{"compound": "Na2AgTlBr5Cl", "space_group": "P1", "method": "LDA", "energy relative to the composition-weighted average of Na₂AgTlCl₆ and Na₂AgTlBr₆ in their R3 forms [meV/atom]": 2.105}
{"compound": "monoclinic RhV", "space_group": "#10", "system": "(001) in-plane biaxial strain of +2%", "method": "vdW-DF3-opt2", "volume per atom [Å^3/atom]": 13.7, "experiment": "unstrained RhV (P4/mmm): volume = 13.58 Å³/atom (diffraction)"}